| formula | symmetry | system | functional | remark | result | measured |
|---|---|---|---|---|---|---|
| NaNbO3 | R3m | - | SevenNet-0 (machine-learned potential) | - | energy relative to the Pm-3m phase -10.69 meV per atom | - |
| Cs2LiYCl6 | P4/mmm | P4/mmm order with 33% unlike pairs | HSE | - | computed band-gap energy 3.74 eV | Cs2LiYCl6 (Fm-3m): band gap 7.5 eV (estimate from optical spectroscopy) |
| ZnWO4 | P2/c | +1.5% shear strain between [100] and [010] | HSE06@PBE | - | computed band-gap energy 4.65 eV | - |
| ordered ZnS₀.₅Se₀.₅ | P3m1 | - | GGA-PBEsol | - | electron band mass 0.13 mₑ | - |
| Cd7Sn | P4/mmm | +1.5% shear strain between [001] and [100] | r²SCAN | - | nearest-neighbor distance averaged over all atoms 3.114 angstrom; minimum first-shell coordination distance d_min of Sn 3.161 angstrom; distance from Sn to its farthest first-shell neighbor 3.268 angstrom | - |
| NiRu | P4/mmm | - | GGA-PBEsol | - | N(E) within ~0.2 eV of E_F 1.322 states/eV per atom; average Fermi velocity 3.853 10⁵ m/s | - |
| Cu2O | Pn-3m | +2.4% biaxial strain in the (001) plane, other dimensions held | CHGNet 0.3.0 (machine-learned potential) | - | E_strained − E_unstrained 11.46 meV per atom; average in-plane normal stress (+ tensile, − compressive) 4.773 GPa | - |
| NbMoSe₂Te₂ | P-6m2 | biaxially strained by +2% in the (0001) plane | LDA | - | N(E) within ~0.2 eV of E_F 0.562 states/eV per atom | - |
| ordered CdS₀.₅Se₀.₅ | P3m1 | - | HSE | - | computed band-gap energy 1.35 eV | - |
| Mo3PtS8 | P-6m2 | - | GGA-PBEsol | doubtful: it includes the strain energy of another functional's geometry | enthalpy of formation -0.83 eV per atom | - |
| ordered MgS₀.₅Se₀.₅ | P3m1 | - | WC | - | mean atomic volume 24.9 Å³ per atom | - |
| AuCuSn | I4/mmm | - | PBEsol+D3(BJ) | - | mean atomic volume 17.0 Å³ per atom | - |
| GeSb₂Se₂Te₂ | Imm2 | - | r²SCAN | - | lattice parameter a 5.798 angstrom; lattice parameter b 6.031 angstrom; cell parameter along the c axis 12.07 angstrom; density 5.740 g cm⁻³; nearest-neighbor distance averaged over all atoms 2.689 angstrom; minimum first-shell coordination distance d_min of Se 2.417 angstrom | - |
| Nb₂WCN₂ | Cm | - | vdW-DF-cx | - | N(E) within ~0.4 eV of E_F 0.135 states/eV per atom | - |
| SnSiGe2 | Cm | Cm order with 44% unlike pairs | GGA-PBE | - | N(E) within ~0.4 eV of E_F 0.082 states/eV per atom; energy measured from that of the Cm ordering with an unlike-pair fraction of 61% 17.51 meV per atom | - |
| Ta₂WPtSi₄ | Pm | under uniaxial strain of -0.75% in the [010] direction | GGA-PBE | - | computed band-gap energy 0.00 eV | - |
| Fe₄Co₃Ni | I4/mmm | - | EAM (force field) | - | C44 122.7 GPa; Poisson's ratio (Voigt–Reuss–Hill average) 0.341; polycrystalline longitudinal sound velocity 5.520 km/s; aggregate shear-wave velocity V_S 2.714 km/s; Θ_D (elastic) 403.1 K | - |
| In₂GaAlN₄ | P3m1 | under uniaxial strain of +2.4% in the [0001] direction | PET-MAD-S 1.6+D3(BJ) (machine-learned potential) | - | E_strained − E_unstrained 6.846 meV per atom; uniaxial stress σ (positive in tension) 7.010 GPa | - |
| Mn | Im-3m | at 9 GPa | GGA-PBEsol | doubtful | magnetic moment 0.55 μ_B/atom | - |
| Al₃P₂As | P3m1 | - | r²SCAN | - | computed band-gap energy 1.71 eV | - |
| MgHf | R-3m | - | LDA | - | lowest zone-centre optic mode frequency (negative when imaginary) 110.2 1/cm | - |
| BeGd₂Ge₃ | Fmmm | - | PBE+U | - | enthalpy of formation -0.59 eV per atom | - |
| ScAlN2 | R-3m | - | HSEsol+SOC | - | computed smallest valence-to-conduction band gap at the same k-point 3.854 eV | - |
| Ba3ZrSn2O9 | P4/mmm | - | GGA-PBEsol | - | hole effective mass (harmonic mean over directions) 1.287 mₑ | - |